DFT results

At the HSE06 level, the ScCu3In2O6 (010) surface [C2/m] (14.8 Å thick film) shows a conduction band minimum below the vacuum level of 3.06 eV.

At the PET-MAD-S 1.6 (machine-learned potential) level, the WVN2 (10-10) surface [P-3m1] (7.3 Å thick film) shows a γ_surf of 2.38 J/m2.

At the PBEsol level, Sn incorporated on the Cr sublattice in a sheet of chromium(III) oxide chloride (1 of 8 replaced) (remark: doubtful) shows a conduction band minimum below the vacuum level of 5.00 eV.

According to PET-MAD-S 1.6 (machine-learned potential), TiPtSi2 [Pmn21] has a G_Hill of 57.18 GPa and a polycrystalline Young's modulus (Hill) of 153.1 GPa.

According to PET-OMat-S (machine-learned potential), Ag3CuAu2In2 [Pmm2] has an incompressibility of 69 GPa.

According to CHGNet 0.3.0 (machine-learned potential), the L11 CoPt (11-20) surface (5.3 Å thick film) has a γ_surf of 1.36 J/m2.

According to PBE, a neutral In monovacancy in zinc-blende indium(III) arsenide [F-43m] (32 atoms per supercell) (remark: doubtful: the moment doesn't fit the electron count, so bands are partly filled on this k-mesh) has a total spin moment m_s of the cell of 1.667 Bohr magnetons and a largest single-site spin moment (m_max) of 0.083 Bohr magnetons.

According to WC, the zinc-blende carborundum (110) surface (6.2 Å slab, dangling bonds saturated with H) has a VBM depth below vacuum of 5.13 eV.

In the lab, WSi2 (P6222) shows a = 4.614, c = 6.414 Å (hexagonal) and a density of 10.12 g/cm³ (CrSi2 type (C40), X-ray density). According to r2SCAN, hexagonal tungsten silicide [P6222] has an a of 4.582 angstrom, a length of lattice vector c of 6.611 angstrom, a density ρ of 9.948 g/cm3, a mean nearest-neighbour distance of 2.564 angstrom and a shortest interatomic distance of 2.557 angstrom.

According to HSE06, SnGe4Si [Imm2] has a computed band gap of 0.63 eV.

As measured, Mg0.5Zn0.5O (alloy) has a band gap of 4.5 eV (film, metastable solid solution). According to PBE+D3(BJ), MgZnO2 [Pm] has a computed band gap of 2.16 eV.

When the (110) surface of GaP (F-43m) is measured, the surface energy is 1.9 J/m² (zinc-blende, (110) face). At the PBE+D3(BJ) level, the 3C-gallium(III) phosphide (110) surface (9.6 Å thick film) shows a γ_surf of 1.02 J/m2.

According to PET-OMat-S (machine-learned potential), Ge3Si [P-4m2] has an atomic volume of 22.9 Å³ per atom.

According to revPBE, TiMn2B6 [R-3m] has a DOS within ~0.4 eV of E_F of 0.401 states/eV per atom, a spin polarisation near the Fermi level of 11.55 % and a largest single-site spin moment (m_max) of 2.492 Bohr magnetons.

Experimentally, bulk ZnSe (wurtzite, P63mc) has a band gap of 2.8 eV (300 K, direct). At the HSE06+D3(BJ) level, the wurtzite zinc(II) selenide (10-10) surface (14.0 Å thick film) shows a computed band gap of 2.61 eV.

At the PBE+D3(BJ) level, Bi incorporated on the Pb sublattice in 4H-lead diiodide (1 of 8 replaced) shows an a of 4.607 angstrom, a length of lattice vector c of 13.77 angstrom, an avg. dopant–NN distance (6 neighbors) of 3.191 angstrom and a volumetric strain based on volume per atom of 0.522 %.

According to HSE06, a 2D sheet of InGa3Te2SeS (remark: doubtful: it includes the strain energy of another functional's geometry) has a mixing energy relative to isostructural In4Te2SeS and Ga4Te2SeS sheets of 18.83 meV per atom.

At the PBE+D3(BJ) level, a 2D sheet of BiSb3Te6 [Pm] (1 ML) shows a VBM depth below vacuum of 5.02 eV.

At the PBE level, HfZrCN [R3m] shows an a of 3.269 angstrom and a length of lattice vector c of 16.04 angstrom.

According to MACE-MPA-0+D3(BJ) (machine-learned potential), La2YScO6 [Cm] has an enthalpy of formation of -3.64 eV/atom.

According to LDA, the CoNiSi2 (110) surface [Pmm2] (6.5 Å thick film) (remark: doubtful: it includes the strain energy of another functional's geometry) has a γ_surf of 1.66 J/m2.

At the HSE06@PBE level, the (11-20) surface of GaAlSb2 [R3m] (8.8 Å film) shows a computed E_g (direct) of 1.524 eV.

According to LDA, ScVSn2 [Pmn21] (remark: doubtful: it includes the strain energy of another functional's geometry) has an enthalpy of formation of -0.14 eV/atom.

In the lab, bulk RuGe (B20 cubic, P213) shows a band gap of 0.15 eV (ceramic, electrical resistivity). At the HSE06 level, the RuGe (110) surface [Pm-3m] (4.2 Å thick film) shows a computed band gap of 0.00 eV.

At the PBE level, the Si2CGe (11-20) surface [P3m1] (3.5 Å thick film) shows a mean nearest-neighbour distance of 1.935 angstrom, a vertical distance between the film's topmost and bottommost nuclei of 2.721 angstrom and a shortest interatomic distance of 1.790 angstrom.

At the AM05 level, the zirconium titanate (001) surface [C2/m] (6.5 Å thick film) shows a VBM depth below vacuum of 8.10 eV.

According to PET-OMAD-S (machine-learned potential), PbCdSe2 [R-3m] has an atomic volume of 25.2 Å³ per atom.

When ZnS (phase not stated) is measured, the ionisation energy is 7.5 eV (photothreshold). At the PBEsol level, the (10-10) surface of wurtzite ZnS [P63mc] (13.1 Å film) shows a VBM depth below vacuum of 5.96 eV.

According to LDA, P substituting for O in ZrO2 [P42/nmc] (1 in 16) (remark: doubtful: it includes the strain energy of another functional's geometry) has a ΔE_sub of 9.93 eV.

At the PBEsol level, the ZrMoN2 (11-20) surface [P-6m2] (8.9 Å thick film) shows a mean nearest-neighbour distance of 2.100 angstrom, a vertical distance between the film's topmost and bottommost nuclei of 7.591 angstrom and a shortest interatomic distance of 2.020 angstrom.

According to PBE, the CrMoCN (11-20) surface [P3m1] (4.2 Å thick film) (remark: doubtful) has a workfunction of 4.33 eV.

According to HSE06@PBE, a 2D sheet of WMoS4 (+1% in-plane biaxial strain) has a VBM depth below vacuum of 6.02 eV.